Computed values

With PBEsol, we obtain for Au2 Cs1 Ge8 Rb5 (Pmm2) (-0.8% (001) biaxial strain) an a-axis length of 6.893 Å, a lattice constant b of 12.21 Å, a cell parameter along the c axis of 6.114 Å, a volumetric mass density of 4.953 g/cc, an average nearest-neighbour interatomic distance of 2.883 Å and a minimum distance from Cs to its nearest neighbors of 3.536 Å.
Calculations on ZrNbF6 (Fm-3m) with PBE yield an a-axis length of 8.360 Å, a volumetric mass density of 3.389 g/cc, an average nearest-neighbour interatomic distance of 2.085 Å, a minimum distance from Zr to its nearest neighbors of 2.083 Å and a longest Zr–neighbour distance in the first coordination sphere of 2.083 Å.
Calculations on Mo3Fe3AlGe (Pm) with PBE yield an a-axis length of 5.364 Å, a lattice constant b of 4.408 Å, a cell parameter along the c axis of 5.418 Å, a volumetric mass density of 8.259 g/cc, an average nearest-neighbour interatomic distance of 2.594 Å and a conventional unit-cell parameter β of 119.4 deg.
With PBEsol, we obtain for Al2 Hf1 O6 Sr1 (R32) (at a pressure of 12 GPa) an a-axis length of 5.168 Å, a cell parameter along the c axis of 12.42 Å, a volumetric mass density of 7.215 g/cc and an average nearest-neighbour interatomic distance of 1.920 Å.
Calculations on ordered Ga₀.₅In₀.₅N (P3m1) with PBEsol yield an a-axis length of 3.356 Å, a cell parameter along the c axis of 5.503 Å, a volumetric mass density of 6.574 g/cc and an average nearest-neighbour interatomic distance of 1.995 Å.
Calculations on TiWN2 (R-3m) with PBEsol yield an a-axis length of 2.980 Å, a cell parameter along the c axis of 15.03 Å, a volumetric mass density of 11.20 g/cc, an average nearest-neighbour interatomic distance of 2.112 Å, a minimum distance from Ti to its nearest neighbors of 2.095 Å and a longest Ti–neighbour distance in the first coordination sphere of 2.095 Å.
With PBE+U, we obtain for Al3 Gd1 Ni2 (P6/mmm) an a-axis length of 9.063 Å and a cell parameter along the c axis of 4.075 Å.
Calculations on Ba1 O6 Sr1 Ti2 (P4mm) (+0.8% (001) biaxial strain) with PBE yield an a-axis length of 5.655 Å, a cell parameter along the c axis of 4.034 Å, a volumetric mass density of 5.364 g/cc, an average nearest-neighbour interatomic distance of 2.091 Å, a minimum distance from O to its nearest neighbors of 1.843 Å and a longest O–neighbour distance in the first coordination sphere of 2.005 Å.
With PBEsol, we obtain for Cs (Im3̄m) (-3% (111) biaxial strain) an a-axis length of 5.945 Å, a volumetric mass density of 2.106 g/cc, an average nearest-neighbour interatomic distance of 5.080 Å, a minimum distance from Cs to its nearest neighbors of 5.080 Å, a longest Cs–neighbour distance in the first coordination sphere of 5.348 Å and an out-of-plane strain ε⊥ for the (111) orientation of 2.815 %. In experiments on unstrained Cs (Im-3m), a = 6.05 Å (50 K) and the density is 1.8785 g/cm³ (288 K).
With PBEsol, we obtain for Ag1 Cu1 Ga2 Se4 (I4̄) (at a pressure of 6 GPa) an a-axis length of 5.603 Å, a cell parameter along the c axis of 10.90 Å, a volumetric mass density of 6.079 g/cc, an average nearest-neighbour interatomic distance of 2.372 Å, a minimum distance from Ag to its nearest neighbors of 2.511 Å and a longest Ag–neighbour distance in the first coordination sphere of 2.511 Å.
With PBEsol, we obtain for Fe7CoNi6 (P4/mmm) (-2.4% uniaxial strain along [001]) an a-axis length of 2.491 Å, a cell parameter along the c axis of 24.14 Å, a volumetric mass density of 8.893 g/cc, an average nearest-neighbour interatomic distance of 2.462 Å, a minimum distance from Co to its nearest neighbors of 2.449 Å and a longest Co–neighbour distance in the first coordination sphere of 2.491 Å.
With PBEsol, we obtain for Nb1 O4 Y1 (P2₁) an a-axis length of 5.163 Å, a lattice constant b of 5.179 Å, a cell parameter along the c axis of 5.336 Å, a volumetric mass density of 5.778 g/cc, an average nearest-neighbour interatomic distance of 2.016 Å and a conventional unit-cell parameter β of 98.05 deg. Measurements on Nb1 O4 Y1 (C2/c) find a density of 5.52 g/cm³.